LiUN$_{2}$ in I4$_{1}$/amd, Y dopant on a U site, with 25% yttrium by DFT-PBEsol -> a-axis lattice constant 4.336 Å, lattice constant c 10.89 Å, average distance from the impurity site to the 6 nearest atoms 2.353 Å, ΔV/V (per-atom volumes) -0.551 %
Hf$_{2}$Pt$_{9}$Sb in P4/mmm by WC -> D(E) averaged from about 0.4 eV below to about 0.4 eV above E$_{F}$ 0.417 states/eV per atom
Ni2CuAl3 in P4/mmm, (110) surface, 4.1 Å film by mTASK (remark: doubtful: the run may have ended in a false, metastable or unconverged electronic or spin state) -> WF 4.52 eV
Ca4HfPtO8 in P2/m by DFT (r2SCAN) -> Θ$_{D}$ (elastic) 479.4 K
(0 0 1) Nb$_{2}$WMo$_{6}$ surface in C2/m, d$_{slab}$ = 9.8 Å by PBEsol+DMFT -> calculated band-gap energy 0.00 eV
triclinic RuLaBa2O6 in P-1, No. 2, substitutional Sr on the Ba site, substitution level 1/6 by hybrid DFT (HSE06) (remark: not the ground state) -> calculated largest E$_{g}$ near the Fermi energy 2.248 eV, calculated energy of the lowest unoccupied state relative to the highest occupied state 2.248 eV, net magnetic moment of the simulation cell (spin only) 9 μB, largest local magnetic moment (spin contribution) 1.908 μB
LaCu4AsP2 in P4/nmm, neutral Cu-on-La antisite, 32-atom cell by DFT (r2SCAN) -> average outward breathing displacement of the defect's nearest neighbours -0.048 Å, displacement d$_{max}$ of the most displaced host atom 0.598 Å
Hf$_{2}$RuSi$_{2}$ in C2/m, neutral Hf vacancy (15-fold site), calculated in a cell of 30 atoms by DFT-PBEsol -> D(E) averaged from about 0.4 eV below to about 0.4 eV above E$_{F}$ 0.516 states/eV per atom
(10$\bar{1}$0) WCr$_{2}$ surface in P6$_{3}$/mmc, d$_{slab}$ = 8.2 Å by r2SCAN+rVV10 -> calculated band-gap energy 0.00 eV
(10$\bar{1}$0) Mg$_{2}$HfPt$_{3}$ surface in P$\bar{3}$m1, d$_{slab}$ = 11.8 Å by DFT (r2SCAN) -> calculated band-gap energy 0.00 eV
Tl2ZnI4 in P21 by DFT (r2SCAN) -> a-axis lattice constant 7.835 Å, lattice parameter b 8.171 Å, lattice constant c 9.409 Å; vs measured: a = 7.661, b = 7.971 Å (diffraction, on the paper's own axes)
RbCl2F in Cm, S substituting for F, 1 in 9 by r2SCAN0 -> calculated energy of the lowest unoccupied state relative to the highest occupied state 2.527 eV, net magnetic moment of the simulation cell (spin only) 1 μB, largest local magnetic moment (spin contribution) 0.415 μB
Sc$_{2}$Pt$_{4}$AlSi in Amm2 by PET-OMat-S (machine-learned potential) -> formation energy from the elements -1.14 eV per atom
Mg3Zr in P4/mmm by DFT (r2SCAN) -> D(E) averaged from about 0.4 eV below to about 0.4 eV above E$_{F}$ 0.579 states/eV per atom
Mg$_{3}$Ir$_{2}$PdIn$_{3}$, (10$\bar{1}$0) slab, film thickness ~13 Å, plane indexed on the ordered lattice by DFT-PBEsol -> D(E) averaged from about 0.2 eV below to about 0.2 eV above E$_{F}$ 0.422 states/eV per atom
Y$_{3}$VPd$_{12}$ in P4/mmm, neutral B in an interstitial position, 32-atom cell, chemical potentials of the pure elements by DFT (r2SCAN) -> E$_{f}$ -1.42 eV
(11$\bar{2}$0) Mg$_{2}$InN surface in P6$_{3}$/mmc, d$_{slab}$ = 4.8 Å by hybrid DFT (HSE06) -> D(E) averaged from about 0.2 eV below to about 0.2 eV above E$_{F}$ 0.409 states/eV per atom
(0 1 0) Hf$_{2}$ZrIrAu$_{2}$Al$_{3}$ surface in Amm2, d$_{slab}$ = 5.8 Å by hybrid DFT (HSE06) -> WF 3.52 eV
VRuCoSi$_{3}$ in R3m, Pd dopant on a Ru site, substitution level 1/4 by DFT (r2SCAN) -> a-axis lattice constant 3.848 Å, lattice constant c 19.70 Å, average distance from the impurity site to the 8 nearest atoms 2.480 Å, ΔV/V (per-atom volumes) 0.539 %
Hf$_{4}$MoPd in P4/mmm by rMS-RPBEl -> D(E) averaged from about 0.2 eV below to about 0.2 eV above E$_{F}$ 1.269 states/eV per atom
WReS$_{3}$Se in Cm, two-dimensional crystal, 2 layers thick by DFT (r2SCAN) -> D(E) averaged from about 0.2 eV below to about 0.2 eV above E$_{F}$ 0.465 states/eV per atom
TiNi4P2 in P42/mnm, (001) surface, 8.8 Å film by DFT-PBEsol -> surface formation energy 2.24 J m⁻²
AgIn4SbSe8 in R3m, neutral Se vacancy (next to 1 Ag and 3 In), 28-atom cell, from the pure elements by PET-OMat-S (machine-learned potential) -> E$_{f}$ 1.72 eV
Zr2TiSiO8 in Cmm2, Nb substituting for Ti, 1 in 4 by DFT-PBEsol -> net magnetic moment of the simulation cell (spin only) 1 μB, largest local magnetic moment (spin contribution) 0.355 μB
La2Rh2Pd4B in P4/mmm by hybrid DFT (HSE06) -> D(E) averaged from about 0.4 eV below to about 0.4 eV above E$_{F}$ 0.146 states/eV per atom
NbAsTe in C2/m by PET-OMat-S (machine-learned potential) -> average volume per atom 21.1 Å³ per atom
FrAg$_{3}$S$_{2}$ in P$\bar{3}$m1, neutral S vacancy, 36-atom cell, chemical potentials of the pure elements by PET-MAD-S 1.6 (machine-learned potential) (remark: doubtful: it relaxed to a cell whose proportions differ from the given one's by over 8%) -> E$_{f}$ 2.36 eV
(0001) Ta$_{2}$Mo$_{5}$ surface in R$\bar{3}$m, d$_{slab}$ = 12.8 Å by DFT-PBEsol -> WF 3.97 eV
chalcopyrite CuAlSe2 in I-42d by r2SCAN+D3(BJ) -> calculated largest E$_{g}$ near the Fermi energy 1.587 eV, calculated energy of the lowest unoccupied state relative to the highest occupied state 1.587 eV; vs measured: band gap 2.7 eV
(1 0 0) NbWMo$_{3}$ surface in I4mm, d$_{slab}$ = 6.3 Å by PET-MAD-S 1.6 (machine-learned potential) (remark: doubtful: the cells may differ in a second way, such as a distortion that only some of them made, so their differences needn't come from the stated change) -> surface formation energy 3.41 J m⁻²
GeSi$_{4}$C$_{2}$ in Cm, Sn dopant on a Si site (site 5 of 8), substitution level 1/24 by DFT-PBEsol -> substitution energy 1.43 eV
(1 1 0) PdCuZnAl surface in P4mm, d$_{slab}$ = 8.6 Å by hybrid DFT (HSE06) (remark: doubtful: it includes the strain energy of another functional's geometry) -> surface formation energy 1.20 J m⁻²